Simulation summary

Y3CSb (space group Cmcm) / r2SCAN / calculated band gap: 0.00 eV
CaIr2P2 (calcium iridium phosphide) (space group P3221) / r²SCAN+rVV10 / volume: 17.7 Å³/atom [experiment: volume 17.74 Å³/atom (diffraction)]
CaSn3F8 (calcium tin fluoride) (space group Ia-3) / r²SCAN+rVV10 / magnetic moment: 0.00 μB/atom
CaBe2P2 (space group P-3m1) / HSE06 / magnetic moment: 0.00 μB/atom
RhPdAs (rhodium palladium arsenide) (space group P-62m) / PBE / formation energy: -0.44 eV/atom
Mg2RhSb (space group Fm-3m) / r2SCAN / formation energy: -0.22 eV/atom
GeAs (space group R3m) / HSE06 / calculated band gap: 0.22 eV [experiment: GeAs (monoclinic layered, C2/m): band gap 0.8 eV (single crystal, 77 K, scanning tunnelling spectroscopy)]
Sn2Nb2O7 (tin niobium oxide) (space group I41) / r²SCAN with independent particles and HSE06's gap, at long wavelengths / long-wave birefringence by independent particles: 0.080 / long-wave refractive index by independent particles: 2.60
PbZrS2 (lead zirconium sulfide) (space group P63/mmc) / r2SCAN / volume: 25.1 Å³/atom
LaB6 (lanthanum boride) (space group Pm-3m) / PBEsol, at 300 K with vibrations / volume at 300 K with vibrations by PBEsol: 10.19 Å³ per atom [experiment: volume 10.26 Å³/atom (diffraction)]
OsBe2 (space group Fd-3m) / isotropic Eliashberg theory in PBEsol / superconducting temperature by isotropic Eliashberg theory: 1.8 K [experiment: OsBe2 (P63/mmc): superconducting temperature 3.07 K]
Al2UO6 (aluminum uranium oxide) (space group P-31m), temperature: 300 / Boltzmann equation in r²SCAN / mean lattice thermal conductivity in r2SCAN at 300 K: 21.9 W/(m K)
scheelite-type ReTlO4 / HSE06 / calculated least direct gap: 3.82 eV / calculated band gap with spin-orbit coupling: 3.68 eV
CaSnAs (space group P4/nmm) / r2SCAN / resistivity at 300 K: 32.5 μΩ cm
Ti3Mo2Ga3H (space group P63/mcm) / r2SCAN / formation energy: -0.41 eV/atom
Mo4Ni3Al5B4 (space group Pmmm) / PBEsol / magnetic moment: 0.00 μB/atom
LiScBr4 (space group P2/c) / rev-vdW-DF2 / magnetic moment: 0.00 μB/atom
AgCuI2 (silver copper iodide) (space group P-4m2) / HSE06 / formation energy: -0.40 eV/atom
CsNaHg2P2 (space group Ibam) / r2SCAN / formation energy: -0.32 eV/atom
BaAl2Ge2 (space group I4/mmm) / PBEsol / product of λ and the phonons' mean square energy: 113 meV² / logarithmic mean energy of the phonons that couple: 12.2 meV
TaNb2N5 (space group Cmc21) / r2SCAN / formation energy: -1.14 eV/atom
K3P4F3 (space group P2/m) / an optimally tuned hybrid (PBE-based) / calculated excess of the least direct gap over the band gap, by the optimally tuned hybrid: 0.19 eV / tuned share of exact exchange at short range: 45.5 % / spread of the Wannier function that it's tuned on: 0.67 Å²
Se2Cl2 (space group Aea2) / r²SCAN+D4 / density: 2.78 g/cm³ / energy above competing phases: 79 meV/atom
Li2Ca2Se3 (lithium calcium selenide) (space group R-3m), temperature: 300, bands: hse06, carriers: holes, doping: 19 / AMSET (r²SCAN's bands fitted to HSE06's, with spin-orbit coupling) / Seebeck coefficient with 10¹⁹ holes per cm³ at 300 K by AMSET: 290 μV/K